Calculated properties

According to ωB97X, C4H12F4O2Se2Sn2 in P-1 (+2.4% uniaxial strain along [100]) has a calculated band gap of 9.2 eV.
At the LAK level, Na2InGaS4 in Amm2, orthorhombic shows a calculated smallest direct gap of 2.211 eV.
At the PET-OMAD-S (machine-learned potential) level, Sc2TiNbGe2 in P-4m2, tetragonal shows a lowest optical phonon at the zone centre (negative if imaginary) of 118.9 cm⁻¹.
According to DFT (PBEsol), HfZr3N4 in C2/m has a density of states within about 0.2 eV of the Fermi level of 0.311 states/eV per atom.
According to SevenNet-0 (machine-learned potential), YInCO in R-3m, rhombohedral (remark: without LO-TO splitting) has a highest zone-center phonon of 522 cm⁻¹.
At the r2SCAN meta-GGA level, Ba3LaAg4 in R-3m, rhombohedral shows a volume of 32 Å³ per atom.
According to DFT (PBEsol), ordered Hf0.5Ti1.5N in P4mm, tetragonal ([001] axis strained uniaxially by +2.25%) has a volume of 13 Å³ per atom.
According to DFT (PBEsol), HgCdSeTe in P-4m2, tetragonal has an elastic constant C44 of 20.24 GPa, a Poisson's ratio (Hill average) of 0.362, a longitudinal speed of sound in a polycrystal of 3.079 km/s, a transverse speed of sound in a polycrystal of 1.430 km/s and an elastic Debye temperature of 151.9 K.
At the r2SCAN meta-GGA level, P2O2Se in I4/mmm shows a density of 4.541 g/cm³, a mean distance to the nearest neighbour of 2.194 Å, a lattice constant a of 3.435 Å, a lattice constant c of 10.72 Å and a mean distance from the P site to its 4 nearest neighbours of 2.012 Å.
At the HSE06 hybrid DFT level, ReIr3 in P63/mmc, hexagonal (remark: doubtful) shows a density of states within about 0.2 eV of the Fermi level of 0.548 states/eV per atom.
According to DFT (PBEsol), HfRu4Ge3 in Pmmm, orthorhombic has a volume of 14 Å³ per atom.
According to DFT (PBEsol), La2CoPtGa4Al8 in I4/mmm has a bulk modulus of 99 GPa.
At the r2SCAN meta-GGA level, Sn3S in Pmm2, orthorhombic (+1% biaxial strain parallel to (001)) shows a longest distance from Sn to its first shell of neighbours of 3.105 Å and a strain normal to the (001) plane of -0.797 %.
At the DFT (PBEsol) level, Cd3ZnS3Se in Amm2, orthorhombic shows an electron effective mass of 0.10 electron masses.
At the r2SCAN meta-GGA level, Co4Ni3Ga in I4/mmm shows a density of states within about 0.2 eV of the Fermi level of 0.814 states/eV per atom, a spin polarisation near the Fermi level of -64.39 % and a largest spin moment on one atom of 1.833 μB.
At the HSE06 hybrid DFT level, thoreaulite (Ta2SnO6) (+2% uniaxial deformation along [010], cell otherwise fixed) shows a calculated band gap of 3.2 eV.
At the MACE-MPA-0 (machine-learned potential) level, TiNb3Co7Cu in R3m, rhombohedral (remark: without LO-TO splitting) shows a highest zone-center phonon of 339 cm⁻¹.
According to vdW-DF-cx, Y4PdAu2Zn in R-3m, rhombohedral has a formation energy of -0.8 eV per atom.
According to DD-r2SCANH, C3H12AlN in R3m, rhombohedral (+3.6% biaxial strain parallel to (11-20)) has a calculated band gap of 8.9 eV.
According to DFT-LDA, Co2Pt in Cmcm (-3.6% uniaxial strain along [100], other dimensions held) has a calculated band gap of 0.0 eV.
At the r2SCAN meta-GGA level, SnAsTe3 in P21/m, monoclinic shows a volume of 32 Å³ per atom.
As measured, Fe3Al2Si4 (Cmcm) has a = 3.669, b = 12.385, c = 10.147 Å (293 K, diffraction, on the paper's own axes). According to r2SCAN meta-GGA, Fe3Al2Si4 in Cmcm, orthorhombic has a lattice constant a of 3.626 Å, a lattice constant b of 12.12 Å, a lattice constant c of 9.976 Å, a density of 5.057 g/cm³ and a mean distance to the nearest neighbour of 2.352 Å.
When PtGa (B20, P213) is measured, the band gap is 0 eV (a metal, no gap). According to mBEEF, PtGa in Pm-3m, cubic has a calculated band gap of 0.0 eV.
According to DFT-LDA, Ga2Al2NSb3 in P3m1 (remark: doubtful: it includes the strain energy of another functional's geometry) has a formation energy of 0.0 eV per atom.